Computed values

crystal, symmetry, system, method, remark, result, measured
trilithium nitride (Li3N), "P6/mmm, No. 191", "neutral Li vacancy (6-fold site), 32-site supercell", DFT (PBEsol), doubtful, net spin magnetisation per cell 0.943 μB, -
V2Nb3TaN6, "P3m1, No. 156", -, MACE-MPA-0 (machine-learned potential), -, elastic tensor component C44 80.57 GPa; polycrystalline Poisson's ratio ν (Hill average) 0.325, -
W7Mo, Pm-3, "Pb substituting for Mo, 25% Pb", DFT (PBE), -, density of states within about 0.4 eV of the Fermi energy 0.554 states/eV per atom, -
LiInSe2, Pna21, "(010) surface, 4.2 Å film", DFT (PBEsol), -, CBM depth below vacuum 3.9 eV, -
SnSi3, C2/m, "(100) surface, 13.2 Å film, hydrogen-capped", LAK, -, calculated E_g 1.4 eV, -
4H-SnS2, P63mc, "sheet, 1 layer", PBE+D3(BJ), -, avg. NN distance r_NN 2.584 Å; distance between the outermost atomic planes 2.968 Å; cell parameter a 3.664 Å, -
monoclinic zinc tungsten oxide, -, "(001) face, 5.0 Å thick film", DFT (PBEsol), doubtful: it includes the strain energy of another functional's geometry, surface energy γ 0.8 J/m^2, -
Li6Sb2SeS5, "P1, No. 1", -, DFT (PBEsol), -, ΔE_f -0.9 eV atom⁻¹, -
WMoS2Se2, Pm, "sheet, 1 layer", r²SCAN+D3(BJ), -, electron band mass 0.40 mₑ, -
Mg2BaP2, "P-3m1, No. 164", "(11-20) face, 11.0 Å thick film", DFT (PBE), -, ionisation energy 3.9 eV, -
FeCrCs2Cl6, "C2/m, No. 12", -, DFT (PBEsol), -, mass per unit volume 3.766 g/cm^3; avg. NN distance r_NN 2.649 Å; cell parameter a 12.40 Å; lattice parameter b 7.190 Å; length of lattice vector c 5.798 Å; interaxial angle β in the conventional cell 90.20 deg, -
MgZn3S2Se2, P3m1, "In substituting for Zn (next to 4 Se), 1 in 12", DFT (PBEsol), -, substitutional energy 1.5 eV, -
SbSe3, "P4/mmm, No. 123", "(100) face, 5.8 Å thick film", PET-OMAD-S (machine-learned potential), -, surface energy γ 0.3 J/m^2, -
Ni4MoV, "C2/m, No. 12", -, DFT (PBEsol), doubtful: it includes the strain energy of another functional's geometry, ΔE_f -0.2 eV atom⁻¹, -
ordered Ga0.5Al0.5As, "P1, No. 1", "substitutional Sn on the Al site (site 1 of 3), on 1 of 6 sublattice sites", DFT (PBE), -, "cell parameter a 4.103 Å; lattice parameter b 7.117 Å; length of lattice vector c 10.83 Å; ⟨d_NN⟩ (dopant site, 4-fold coordination) 2.668 Å; change in average atomic volume 3.314 %", -
TaTiSi2, "P-6m2, No. 187", "(11-20) face, 7.3 Å thick film", MS2, -, electron work function 3.6 eV, -
InGaSe2, P63mc, "sheet, 4 layers", HSE06@PBE, doubtful, CBM depth below vacuum 4.2 eV, -
TlGeF3, -, "substitutional Pb on the Tl site in a sheet, on 1 of 4 sublattice sites", DFT (PBEsol), doubtful, lattice parameter b 5.392 Å; relative change in area per atom -3.837 %, -
LiBiHf2O6, R3, -, LAK, doubtful: it includes the strain energy of another functional's geometry, ΔE_f -3.0 eV atom⁻¹, -
rock-salt potassium hydride, -, "(110) face, 15.9 Å thick film", rev-vdW-DF2, -, CBM depth below vacuum 1.3 eV, -
corundum-type In2O3, R-3c, "(0001) surface, 9.7 Å film", TPSS, -, ionisation energy 6.3 eV, In2O3 (Ia-3): ionisation energy = 8.15 eV
potassium aluminium tetrafluoride (KAlF4), "I-4m2, No. 119", "(100) face, 14.6 Å thick film", HSE06@PBE, -, ionisation energy 10.8 eV, -
ordered Mg0.75Zn0.25O, "R-3m, No. 166", "(11-20) face, 7.5 Å thick film", HSE06 hybrid DFT, -, calculated E_g 2.8 eV, -
Sc2TaNbO8, C222, -, DFT (PBEsol), doubtful, electron band mass 0.48 mₑ, -
ZrHf2CN2, "Imm2, No. 44", "neutral Zr vacancy, 30-site supercell", r2SCAN meta-GGA, -, average outward movement of the atoms coordinating the defect site 0.097 Å; maximum displacement of a host atom from its unrelaxed position 0.119 Å, -
cementite-type Pd3P, -, -, DFT (PBEsol), -, atomic volume 14 Å3/atom, volume = 14.35 Å³/atom (diffraction)
Nb4K2RbCsO12, "I4/mmm, No. 139", -, optB86b-vdW, -, calculated E_g 1.4 eV, -
PtCoGeSi, "P2_1, No. 4", "(100) face, 9.6 Å thick film", r2SCAN meta-GGA, doubtful: it includes the strain energy of another functional's geometry, surface energy γ 0.8 J/m^2, -
BiSb3Se6, -, "Sn substituting for Sb (site 1 of 3) in a sheet, 1 in 6", DFT (PBEsol), -, substitutional energy 0.0 eV, -
AlZr3Hf2, "R32, No. 155", "substitutional Sc on the Hf site, on 1 of 8 sublattice sites", DFT (PBEsol), -, "cell parameter a 5.433 Å; length of lattice vector c 14.85 Å; ⟨d_NN⟩ (dopant site, 12-fold coordination) 3.143 Å; change in average atomic volume 0.238 %", -
Zr3Ge3N8, "R-3m, No. 166", -, RPBE, doubtful: it includes the strain energy of another functional's geometry, ΔE_f -0.5 eV atom⁻¹, -
1T-niobium(IV) selenide, "P-3m1, No. 164", "two-dimensional crystal, layer count 1", PBE+D3(BJ), -, ΔE_f -0.7 eV atom⁻¹, -